Computed values

When hexagonal ReRu$_3$ in No. 194 is calculated with r²SCAN, the shear modulus G is 218 GPa and the Young modulus is 544 GPa.
When Y4Mo4O11 in Pbam is calculated with r2SCAN+rVV10, the computed E$_{gap}$ is 0.29 eV.
We ran r2SCAN+D4 on triclinic LiC$_5$O$_4$NH$_8$ in No. 1 and found that its heat of formation is -0.73 eV atom⁻¹.
When the rhombohedral ScInSe$_2$ (0001) surface in No. 166 is calculated with the study of adsorption in HSE06 (starting from r2SCAN+rVV10's structures), the energy of hydrogen adsorption with the Heyd–Scuseria–Ernzerhof (HSE06) functional is 1.31 eV.
We ran HSE06+TS (on r2SCAN+rVV10's structures) on monoclinic NbTe$_2$ (scheme: MBD-FI, parts: layers) and found that its HSE06 exfoliation energy E$_{exf}$ with TS dispersion correction is 38.38 meV/Å².
We ran r²SCAN on a neutral vacancy on the Si sublattice ($\mathrm{V_{Si}}$) in tetragonal Na$_5$Gd$_4$Si$_4$O$_{16}$F in No. 82 and found that its change in net magnetic moment per vacancy is 0.00 μ_B.
When the trigonal LiNiSb$_2$ (10$\bar{1}$2) surface in No. 164 (spin-restricted) is calculated with r²SCAN, the work function φ is 4.25 eV.
We ran r²SCAN on the cubic Cs$_{16}$IF$_{15}$ (110) surface in No. 225 (remark: perhaps lowered by a distortion) and found that its surface energy is 0.07 J m-2.
We ran optB86b-vdW on rhombohedral Sb$_2$Te$_2$S in No. 166 and found that its heat of formation is -0.19 eV atom⁻¹.
When cubic Ta$_2$NbIr in No. 225 is calculated with r²SCAN, the shear modulus G is 115 GPa and the Young modulus is 299 GPa.
We ran r²SCAN on tetragonal CaIr$_2$GaSi in No. 129 and found that its average volume per atom is 17.2 Å^3/atom.
We ran RPBE on the orthorhombic NbNi$_4$ (105) surface in No. 74 and found that its adsorption energy of atomic hydrogen at the GGA-RPBE level is -0.55 eV, its adsorption energy of atomic sulfur at the GGA-RPBE level is -2.45 eV and its RPBE adsorption energy difference E$_{ads}$(H) − E$_{ads}$(S) is 1.90 eV.
We ran HSE on CuAu-ordered CuInS$_2$ in No. 115 and found that its computed smallest direct band-gap energy E$_g$,dir is 1.15 eV. In the lab, CuInS2 (I-42d) shows a band gap of 1.5 eV (optical absorption and thermoreflectance).
When a Ne interstitial ($\mathrm{Ne_{i}}$) in tetragonal Cu$_3$SbTe$_4$ in No. 121 is calculated with r2SCAN+rVV10, the Ne binding energy (one added atom) is -1.07 eV, the ΔV on adding one Ne atom is 10.6 Å³ and the Ne-induced change in net cell magnetic moment (one atom added) is 0.00 μ_B.
We ran r2SCAN+rVV10 on tetragonal ScPd$_8$ in No. 139 and found that its incompressibility is 183 GPa.
When monoclinic MnAu$_8$Sc$_7$S$_{16}$ in No. 12 is calculated with r2SCANh, the average volume per atom is 22.5 Å^3/atom.